{"compound": "Hf2OsSi2", "space_group": "P4/mbm, no. 127", "method": "DFT-r2SCAN", "average volume per atom [Å³ per atom]": 16.2}
{"compound": "CsW4S8", "space_group": "P-1, no. 2", "method": "DFT-r2SCAN", "average volume per atom [Å³ per atom]": 25.2}
{"compound": "AgAu3O6", "space_group": "Pc", "method": "r2SCAN+rVV10", "average volume per atom [Å³ per atom]": 12.8}
{"compound": "KGe5As5P2", "space_group": "Pmc21, no. 26", "method": "r2SCAN+rVV10", "average volume per atom [Å³ per atom]": 27.9}
{"compound": "LaSbO2I2", "space_group": "Cm", "method": "r2SCAN+rVV10", "average volume per atom [Å³ per atom]": 26.1}
{"compound": "Ca2LaH2F5", "space_group": "Imm2, no. 44", "method": "DFT-r2SCAN", "average volume per atom [Å³ per atom]": 12.7}
{"compound": "KLi2F3", "space_group": "I4/mmm", "method": "r2SCAN+rVV10", "average volume per atom [Å³ per atom]": 11.2}
{"compound": "AcRh2", "space_group": "Fd-3m", "method": "DFT-PBEsol", "average volume per atom [Å³ per atom]": 19.2}
{"compound": "NaAcS2", "space_group": "R-3m, no. 166", "method": "r2SCAN+rVV10", "average volume per atom [Å³ per atom]": 26.9}
{"compound": "MgGa2Te4", "space_group": "I-42m, no. 121", "method": "DFT-r2SCAN", "average volume per atom [Å³ per atom]": 32.4}
{"compound": "AuGa5", "space_group": "I4/mcm, no. 140", "method": "DFT-PBEsol", "average volume per atom [Å³ per atom]": 18.0}
{"compound": "CuC4N3", "space_group": "Ima2, no. 46", "method": "r2SCAN+D4", "average volume per atom [Å³ per atom]": 13.6}
{"compound": "Ti2IrGa", "space_group": "Fm-3m, no. 225", "method": "DFT-PBE", "average volume per atom [Å³ per atom]": 15.6}
{"compound": "CsCo2As2", "space_group": "I4/mmm, no. 139", "method": "DFT-r2SCAN", "average volume per atom [Å³ per atom]": 21.5}
{"compound": "KNb2S4", "space_group": "P-6m2, no. 187", "method": "r2SCAN+rVV10", "average volume per atom [Å³ per atom]": 22.3}
{"compound": "ScIn4N5", "space_group": "Cmc21", "method": "DFT-r2SCAN", "average volume per atom [Å³ per atom]": 15.3}
{"compound": "HgZrV2O8", "space_group": "I-4, no. 82", "method": "DFT-r2SCAN", "average volume per atom [Å³ per atom]": 11.3}
{"compound": "InF3·3H2O", "space_group": "Pc, no. 7", "method": "r2SCAN+rVV10", "average volume per atom [Å³ per atom]": 9.8}
{"compound": "Zr3O", "space_group": "P6322, no. 182", "method": "DFT-r2SCAN", "average volume per atom [Å³ per atom]": 18.0, "measured": "Zr3O (R-3c): volume = 17.83 Å³/atom (diffraction)"}
{"compound": "BaScO2F", "space_group": "P4/mmm", "method": "DFT-r2SCAN", "average volume per atom [Å³ per atom]": 14.4}
{"compound": "CaThN2", "space_group": "R-3m, no. 166", "method": "DFT-HSE06", "average volume per atom [Å³ per atom]": 16.7}
{"compound": "Li3Ga", "space_group": "Fm-3m, no. 225", "method": "DFT-PBEsol", "average volume per atom [Å³ per atom]": 15.6}
{"compound": "Ca5Cu2H14", "space_group": "I4/mmm, no. 139", "method": "DFT-PBEsol", "average volume per atom [Å³ per atom]": 9.6}
{"compound": "NaSnP", "space_group": "R3m, no. 160", "method": "r2SCAN+rVV10", "average volume per atom [Å³ per atom]": 25.6}
{"compound": "TiIr", "space_group": "P4/mmm, no. 123", "method": "DFT-r2SCAN", "average volume per atom [Å³ per atom]": 14.9, "measured": "volume = 15.21 Å³/atom (diffraction)"}
{"compound": "TaNiB2", "space_group": "Pnma", "method": "DFT-r2SCAN", "average volume per atom [Å³ per atom]": 9.5, "measured": "volume = 9.58 Å³/atom (diffraction)"}
{"compound": "Tl2GeF6", "space_group": "P-3m1, no. 164", "method": "DFT-HSE06", "average volume per atom [Å³ per atom]": 17.1}
{"compound": "RbCu2Si", "space_group": "P-6m2, no. 187", "method": "DFT-r2SCAN", "average volume per atom [Å³ per atom]": 23.4}
{"compound": "Ti4NiH5", "space_group": "P-4m2, no. 115", "method": "DFT-r2SCAN", "average volume per atom [Å³ per atom]": 8.9}
{"compound": "Ba4O3(O2)", "space_group": "Pm, no. 6", "method": "DFT-r2SCAN", "average volume per atom [Å³ per atom]": 20.1}
{"compound": "Sn2TeSe", "space_group": "P21/m, no. 11", "method": "r2SCAN+rVV10", "average volume per atom [Å³ per atom]": 29.9}
{"compound": "Bi2MgTe4", "space_group": "R-3m, no. 166", "method": "r2SCAN+rVV10", "average volume per atom [Å³ per atom]": 32.6}